1. AgMnO2 in C2/m: DFT (PBEsol) (remark: not the ground state) total magnetic moment per atom 0.99 Bohr magnetons per atom
2. InLu2Se in R-3m, #166: HSE06 hybrid DFT calculated VBM–CBM gap 0.00 eV
3. RuTaN2 in Pmm2, #25: r2SCAN+SOC ΔEf -0.40 eV per atom
4. RaCd2Sb2 in P-3m1: DFT (PBEsol) lowest zone-center optical phonon frequency (negative if imaginary) 37.21 cm^-1
5. AlYLaMg in F-43m, #216: HISS electronic density of states near the Fermi level (within about 0.2 eV) 0.448 states/eV per atom, mean carrier speed at the Fermi energy 4.300 10⁵ m/s, Voigt–Reuss–Hill shear modulus 38.62 GPa, VRH Young's modulus 92.74 GPa, C11 78.62 GPa, C12 38.11 GPa
6. rutile germania in P4_2/mnm, #136, uniaxially strained by -2% along [110]: r2SCAN meta-GGA a-axis lattice constant 4.361 angstrom, c-axis lattice parameter 2.891 angstrom, theoretical density 6.320 g cm⁻³, mean distance to the closest neighbouring atom 1.874 angstrom, minimum distance from Ge to its nearest neighbors 1.867 angstrom, longest Ge–neighbour distance in the first coordination sphere 1.899 angstrom; vs experiment: unstrained GeO2 (P42/mnm): a = 4.397, c = 2.862 Å (diffraction); unstrained GeO2 (α, tetragonal, P42/mnm): density 6.239 g/cm³ (293 K)
7. TiNb2V2N5 in P3m1: r2SCAN meta-GGA ΔEf -1.34 eV per atom
8. Ni3Al2As in R-3m, #166: DFT (PBEsol) lowest zone-center optical phonon frequency (negative if imaginary) -110.7 cm^-1
9. ε1-copper germanide in Pmmn, #59, under biaxial strain of +0.75% in the (001) plane: r2SCAN meta-GGA V/N 12.5 Å3/atom
10. ordered Hg0.2Cd0.8Se0.8Te0.2 in Imm2, #44, in the HgZn4Se4Te lattice: HSE06 hybrid DFT mean distance to the closest neighbouring atom 2.533 angstrom, ⟨dNN⟩ (Cd site, 4-fold coordination) 2.553 angstrom
11. Zn6S5Se in C2/m, #12: DFT-LDA electronic density of states near the Fermi level (within about 0.4 eV) 0.311 states/eV per atom
12. Zn2HgSSe2 in Cm, #8: DFT (PBEsol) lowest zone-center optical phonon frequency (negative if imaginary) 34.50 cm^-1, lattice thermal conductivity at 300 K, averaged over x, y and z 2.900 W/(m K), average lattice thermal conductivity of the isotopically pure crystal at 300 K 2.928 W/(m K)